1. L12 FePt3, (001) plane strained biaxially by -0.8%: DFT (LDA) (remark: not the ground state) volume 13.9 Å³ per atom [observed: unstrained FePt3 (Pm-3m): volume = 14.42 Å³/atom (diffraction)]
2. B2 LaP: MACE-MPA-0 (machine-learned potential) volume 24.3 Å³ per atom [observed: LaP (Fm-3m): volume = 27.34 Å³/atom (diffraction)]
3. AcAgTeO6 (space group P312): DFT (r2SCAN) volume 15.0 Å³ per atom
4. CuIn5 (space group P4/mmm, no. 123): DFT (r2SCAN) volume 23.2 Å³ per atom
5. V (space group Im-3m), +2.25% uniaxial strain along [111]: DFT (PBEsol) volume 13.0 Å³ per atom [observed: unstrained V (Im-3m): volume = 13.83 Å³/atom (diffraction)]
6. Y5CoHg4 (space group P4/mmm), at 1 GPa: DFT (PBEsol) volume 23.0 Å³ per atom
7. RuGe (space group C2/m), -1% uniaxial strain along [001]: DFT (PBEsol) volume 15.0 Å³ per atom
8. Sr3MoO6 (space group C2/m), -2.25% uniaxial strain along [010]: DFT (r2SCAN) volume 14.7 Å³ per atom